Formula  Symmetry  System  Method  Remark  Result  observed
K2MnS2  #72  +1.5% axial strain in the [100] direction  DFT-r2SCAN  -  hole effective mass (harmonic mean over directions) 1.140 m₀; maximum atom-resolved spin moment 4.344 μB; total energy per atom referenced to zero strain 0.384 meV atom⁻¹; applied uniaxial stress (σ > 0 for tension) 0.332 GPa  unstrained K2MnS2 (orthorhombic K2MnS2 type, Ibam): ordered moment 2.279 μB (single crystal, for Mn, 4 K, single-crystal neutron diffraction)
SrCu3InTe4  #40  -  TASK  -  hole effective mass (harmonic mean over directions) 0.302 m₀  -
Ba3ZrTi2O9  #38  12 GPa  r²SCAN+rVV10  doubtful  hole effective mass (harmonic mean over directions) 1.351 m₀  -
Na2InGaTe4  I-42m  -  SCAN+rVV10  -  hole effective mass (harmonic mean over directions) 0.943 m₀  -